SnHgSeTe [Pmc21]
functional: r2SCAN+rVV10
lowest optical phonon at the zone centre (negative if imaginary): 18.28 cm⁻¹

sodium silver yttrium chloride (NaAg2YCl6) [R-3]
functional: GW (G0W0@HSE06)
computed smallest direct gap: 5.905 eV

Mn2GeSe4 [I-42m]
functional: LDA
volume: 23 Å³/atom
measured: Mn2GeSe4 (Pnma): volume = 23.35 Å³/atom (diffraction)

Ti3Te5Se [R3]
functional: rVV10
density of states within about 0.2 eV of the Fermi level: 0.528 states/eV per atom

ScTiFe2Re2 [Imm2]
functional: r2SCAN+rVV10
remark: doubtful
energy of formation: -0.2 eV/atom

ZrHf2S2Se4 [P3m1], on the lattice of ZrPt2S2Se4
functional: HSE06+D3(BJ)
computed band gap: 0.0 eV

YScInGaN4 [Pm]
functional: PET-MAD-S 1.6 (machine-learned potential)
energy of formation: -1.0 eV/atom

LiCu2Si [Fm-3m], at 15 GPa
functional: WC
density of states within about 0.2 eV of the Fermi level: 0.203 states/eV per atom
mean Fermi velocity: 11.16 10⁵ m/s

indium aluminum phosphide (InAl5P6) [C222]
functional: GFN1-xTB (tight binding)
volume: 22 Å³/atom

VMoPt4 intermetallic [Pmmm]
functional: r2SCAN
lowest optical phonon at the zone centre (negative if imaginary): 70.40 cm⁻¹

GeSi4C5 [I-4m2]
functional: r2SCAN
bulk modulus: 219 GPa

Cs2SrCdCl6 [Fm-3m], +1.6% biaxial strain in the (110) plane, other dimensions held
functional: mBEEF
energy relative to the unstrained cell: 2.417 meV/atom
mean in-plane stress, positive in tension: 0.930 GPa